DFT results

WInN3 [#26], +3% (001) biaxial strain, out-of-plane dimension fixed
functional: HSE06
onset of strong absorption (10 per μm): 2.411 eV
reflectance at 589 nm: 35.64 %
refractive index at 589 nm: 3.949
extinction coefficient at 589 nm: 0.231
refractive index at 193 nm: 2.112
extinction coefficient at 193 nm: 1.924

lead(II) sulfide [#63]
functional: mBEEF
onset of strong absorption (10 per μm): 2.053 eV
reflectance at 589 nm: 41.57 %
refractive index at 589 nm: 4.556
refractive index at 193 nm: 1.096
extinction coefficient at 193 nm: 1.912
observed: PbS (Fm-3m): refractive index = 4.1 (bulk)

PZO [#38]
functional: PBEsol
onset of strong absorption (10 per μm): 3.744 eV
reflectance at 589 nm: 20.49 %
refractive index at 589 nm: 2.654
extinction coefficient at 589 nm: 0.000
refractive index at 193 nm: 2.340
extinction coefficient at 193 nm: 2.083
observed: PbZrO3 (Pbam): refractive index = 2.2 (at 589 nm, greatest principal value)

Ga5H9 [I4mm]
functional: LDA
onset of strong absorption (10 per μm): 2.089 eV
reflectance at 589 nm: 30.34 %
refractive index at 589 nm: 3.373
extinction coefficient at 589 nm: 0.496
refractive index at 193 nm: 1.566
extinction coefficient at 193 nm: 1.728

SrPbAsBr [#160], same cell size and shape as PbSrPBr
functional: rev-vdW-DF2
onset of strong absorption (10 per μm): 2.033 eV
reflectance at 589 nm: 34.15 %
refractive index at 589 nm: 3.723
extinction coefficient at 589 nm: 0.556
refractive index at 193 nm: 0.993
extinction coefficient at 193 nm: 1.522

Pb3Cd5S7Te [#8]
functional: GW (G₀W₀@r²SCAN)
onset of strong absorption (10 per μm): 3.178 eV
reflectance at 589 nm: 21.05 %
refractive index at 589 nm: 2.695
extinction coefficient at 589 nm: 0.000
refractive index at 193 nm: 1.952
extinction coefficient at 193 nm: 1.958

Sn3Si3N8 [#6]
functional: HSE06
onset of strong absorption (10 per μm): 4.355 eV
reflectance at 589 nm: 13.50 %
refractive index at 589 nm: 2.162
extinction coefficient at 589 nm: 0.000
refractive index at 193 nm: 2.349
extinction coefficient at 193 nm: 0.668

CdGeO3 [R3c], on the lattice of ZnGeO3
functional: r2SCAN
onset of strong absorption (10 per μm): 4.891 eV
reflectance at 589 nm: 11.59 %
refractive index at 589 nm: 2.032
extinction coefficient at 589 nm: 0.000
refractive index at 193 nm: 2.371
extinction coefficient at 193 nm: 0.494

HgCdBe6S8 [#216]
functional: TPSSh
onset of strong absorption (10 per μm): 4.228 eV
reflectance at 589 nm: 17.16 %
refractive index at 589 nm: 2.415
extinction coefficient at 589 nm: 0.000
refractive index at 193 nm: 3.225
extinction coefficient at 193 nm: 0.838

Rb2NaCoH6 [P-3m1], +2.4% shear strain between [0001] and [1-100]
functional: DD-r²SCANH
onset of strong absorption (10 per μm): 8.307 eV
reflectance at 589 nm: 4.455 %
refractive index at 589 nm: 1.535
extinction coefficient at 589 nm: 0.000
refractive index at 193 nm: 1.742
extinction coefficient at 193 nm: 0.000

SrBiO3 [P21/c], -1.5% biaxial strain in the (010) plane
functional: M06-HF
onset of strong absorption (10 per μm): 7.598 eV
reflectance at 589 nm: 9.658 %
refractive index at 589 nm: 1.902
extinction coefficient at 589 nm: 0.000
refractive index at 193 nm: 2.242
extinction coefficient at 193 nm: 0.000

AlGa3Se3S [#156], at a pressure of 3 GPa
functional: HSE06+D3(BJ)
onset of strong absorption (10 per μm): 3.602 eV
reflectance at 589 nm: 22.76 %
refractive index at 589 nm: 2.825
extinction coefficient at 589 nm: 0.000
refractive index at 193 nm: 2.518
extinction coefficient at 193 nm: 2.446

sulphur dioxide [#41], uniaxial [100] strain of +0.8%
functional: rev-vdW-DF2
onset of strong absorption (10 per μm): 3.400 eV
reflectance at 589 nm: 9.314 %
refractive index at 589 nm: 1.879
extinction coefficient at 589 nm: 0.000
refractive index at 193 nm: 1.649
extinction coefficient at 193 nm: 0.017
observed: SO2 (Aea2): refractive index = 1.48 (film, at 670 nm, 85 K, two-angle laser interferometry)

BaAlInPo4 [P422]
functional: PBEsol
onset of strong absorption (10 per μm): 1.332 eV
reflectance at 589 nm: 40.21 %
refractive index at 589 nm: 3.482
extinction coefficient at 589 nm: 1.791
refractive index at 193 nm: 0.984
extinction coefficient at 193 nm: 2.062

lutetium orthophosphate [#141], same cell size and shape as LuSbO4
functional: PBEsol
onset of strong absorption (10 per μm): 5.330 eV
reflectance at 589 nm: 9.992 %
refractive index at 589 nm: 1.924
extinction coefficient at 589 nm: 0.000
refractive index at 193 nm: 2.467
extinction coefficient at 193 nm: 0.979

4H-tin(IV) sulfide, uniaxial [11-20] strain of -1%
functional: DD-r²SCANH
onset of strong absorption (10 per μm): 3.526 eV
reflectance at 589 nm: 20.94 %
refractive index at 589 nm: 2.687
extinction coefficient at 589 nm: 0.000
refractive index at 193 nm: 3.253
extinction coefficient at 193 nm: 1.640
observed: unstrained SnS2 (P-3m1): refractive index = 2.16 (at 589 nm, least principal value)

CuRbC2 [#123]
functional: r2SCAN
onset of strong absorption (10 per μm): 2.266 eV
reflectance at 589 nm: 19.43 %
refractive index at 589 nm: 2.564
extinction coefficient at 589 nm: 0.167
refractive index at 193 nm: 1.528
extinction coefficient at 193 nm: 0.348

AgBaPTe4 [#82]
functional: r2SCAN
onset of strong absorption (10 per μm): 1.223 eV
reflectance at 589 nm: 25.89 %
refractive index at 589 nm: 2.956
extinction coefficient at 589 nm: 0.551
refractive index at 193 nm: 1.781
extinction coefficient at 193 nm: 1.736

CdNa2Br4 [#65]
functional: Hartree-Fock
onset of strong absorption (10 per μm): 11.42 eV
reflectance at 589 nm: 4.008 %
refractive index at 589 nm: 1.501
extinction coefficient at 589 nm: 0.000
refractive index at 193 nm: 1.569
extinction coefficient at 193 nm: 0.000

Cd5Mg2S5Se2 [#8]
functional: PBEsol
onset of strong absorption (10 per μm): 2.800 eV
reflectance at 589 nm: 21.09 %
refractive index at 589 nm: 2.668
extinction coefficient at 589 nm: 0.265
refractive index at 193 nm: 2.162
extinction coefficient at 193 nm: 1.597

InScY2O6 [#148]
functional: PBEsol
onset of strong absorption (10 per μm): 4.874 eV
reflectance at 589 nm: 13.88 %
refractive index at 589 nm: 2.188
extinction coefficient at 589 nm: 0.000
refractive index at 193 nm: 2.450
extinction coefficient at 193 nm: 1.320

tungsten thiotetrachloride [#2]
functional: r²SCAN+D3(BJ)
onset of strong absorption (10 per μm): 2.375 eV
reflectance at 589 nm: 23.92 %
refractive index at 589 nm: 2.910
extinction coefficient at 589 nm: 0.103
refractive index at 193 nm: 1.907
extinction coefficient at 193 nm: 1.014

rhombohedral sulphur [#148], biaxially strained by -0.75% in the (11-20) plane
functional: r²SCAN+D3(BJ)
onset of strong absorption (10 per μm): 3.166 eV
reflectance at 589 nm: 21.54 %
refractive index at 589 nm: 2.732
extinction coefficient at 589 nm: 0.001
refractive index at 193 nm: 1.462
extinction coefficient at 193 nm: 1.318
observed: unstrained S (Fddd): refractive index = 2.038 (native sulphur)

Mg2Zn2S2TeSe [Pm], on the lattice of Mg2Cd2S2TeSe
functional: r2SCAN
onset of strong absorption (10 per μm): 3.422 eV
reflectance at 589 nm: 19.30 %
refractive index at 589 nm: 2.565
extinction coefficient at 589 nm: 0.069
refractive index at 193 nm: 2.093
extinction coefficient at 193 nm: 1.732

ZnYbSbF [#129], same cell size and shape as EuZnSbF
functional: HSE06
onset of strong absorption (10 per μm): 2.565 eV
reflectance at 589 nm: 34.70 %
refractive index at 589 nm: 3.866
extinction coefficient at 589 nm: 0.081
refractive index at 193 nm: 0.556
extinction coefficient at 193 nm: 2.149

B6NP5 [#25], +3% (001) biaxial strain, out-of-plane dimension fixed
functional: TASK
onset of strong absorption (10 per μm): 3.789 eV
reflectance at 589 nm: 25.45 %
refractive index at 589 nm: 3.036
extinction coefficient at 589 nm: 0.037
refractive index at 193 nm: 4.344
extinction coefficient at 193 nm: 2.299

Pb2BaTe3 [#164], biaxially strained by -1% in the (0001) plane
functional: PBEsol
onset of strong absorption (10 per μm): 1.803 eV
reflectance at 589 nm: 52.42 %
refractive index at 589 nm: 5.850
extinction coefficient at 589 nm: 1.503
refractive index at 193 nm: 1.327
extinction coefficient at 193 nm: 1.345

silver aluminum oxide [#194], biaxially strained by -1.2% in the (11-20) plane
functional: PBEsol
onset of strong absorption (10 per μm): 2.833 eV
reflectance at 589 nm: 21.59 %
refractive index at 589 nm: 2.736
extinction coefficient at 589 nm: 0.000
refractive index at 193 nm: 0.896
extinction coefficient at 193 nm: 0.921

AlIn2BAs4 [#38], same cell size and shape as In2AlBP4
functional: HSE06
onset of strong absorption (10 per μm): 2.427 eV
reflectance at 589 nm: 31.15 %
refractive index at 589 nm: 3.489
extinction coefficient at 589 nm: 0.345
refractive index at 193 nm: 1.988
extinction coefficient at 193 nm: 3.074

calcium molybdate [#125]
functional: PBEsol
onset of strong absorption (10 per μm): 3.693 eV
reflectance at 589 nm: 17.66 %
refractive index at 589 nm: 2.450
extinction coefficient at 589 nm: 0.000
refractive index at 193 nm: 2.418
observed: CaMoO4 (powellite, I41/a): refractive index = 1.97 (at 589 nm, single listed index)

Pb3CdSSe3 [#44], Imm2 ordering, 50% unlike pairs
functional: r2SCAN
onset of strong absorption (10 per μm): 1.852 eV
reflectance at 589 nm: 44.56 %
refractive index at 589 nm: 4.835
extinction coefficient at 589 nm: 0.915
refractive index at 193 nm: 0.981
extinction coefficient at 193 nm: 1.668

Al5InAs4P2 [#156]
functional: DD-r²SCANH
onset of strong absorption (10 per μm): 3.607 eV
reflectance at 589 nm: 25.22 %
refractive index at 589 nm: 3.017
extinction coefficient at 589 nm: 0.000
refractive index at 193 nm: 1.988
extinction coefficient at 193 nm: 3.006